First-principles data

crystal  space group  case  theory  remark  maximum zone-center phonon frequency (no LO-TO splitting) [cm-1]  lab value
HfNbV4  F-43m, #216  -  MACE-MPA-0 (machine-learned potential)  without LO-TO splitting  195  -
BaZnSnSi2  I-4m2, #119  -  PBEsol  without LO-TO splitting  377  -
LaFeF6  Fm-3m  -  PET-OMat-S (machine-learned potential)  without LO-TO splitting  586  -
rhombohedral BN  -  under an applied pressure of 4.5 GPa  rev-vdW-DF2  without LO-TO splitting  1365  BN (rhombohedral, ABC stacking, R3m) at ambient pressure: highest zone-centre phonon = 1366 cm⁻¹ (powder, Raman spectroscopy)
Ir2Si  Fm-3m, #225  -  HSE06  without LO-TO splitting  386  -
HfNb2Si2C5  P3m1  -  r²SCAN  without LO-TO splitting  786  -
CsSbTeO6  P312, #149  -  PBEsol  without LO-TO splitting  650  -
BaSrCa2O2Te2  P3m1  -  r²SCAN  without LO-TO splitting  552  -
In2Si2O7  C2/m  +1% uniaxial strain along [001]  r²SCAN  without LO-TO splitting  1150  unstrained In2Si2O7 (C2/m): highest zone-centre phonon = 1175 cm⁻¹ (infrared spectroscopy)
Ge2Sn5Si  Cmm2  +3% biaxial strain in the (001) plane  GFN1-xTB (tight binding)  doubtful: it relaxed to a cell whose proportions differ from the given one's by over 8%; without LO-TO splitting  354  -
WAu4  R-3m, #166  -  HSE06  without LO-TO splitting  163  -
GaAuBi2  R3m, #160  -  optB88-vdW  without LO-TO splitting  182  -
ordered Ga0.75Al0.25Sb0.25As0.75  Pm, #6  -  GFN1-xTB (tight binding)  without LO-TO splitting  308  -
ScPtPdIn  F-43m  -1.2% biaxial strain in the (111) plane  PBEsol  without LO-TO splitting  229  -
ordered Al1.5In0.5SiO5  Pnn2, #34  lattice fixed to that of Al3GaSi2O10  r²SCAN  without LO-TO splitting  1088  -
Ga3NPSb  P3m1, #156  -  PBEsol  without LO-TO splitting  558  -